Calculated properties

| Compound | Space group | Case | Theory | Volume [Å³/atom] | experimental value |
|---|---|---|---|---|---|
| rhombohedral BaBiO3 | R-3 | -2% uniaxial strain along [0001] | PBEsol | 16.2 | unstrained BaBiO3 (R-3): volume = 16.58 Å³/atom (diffraction) |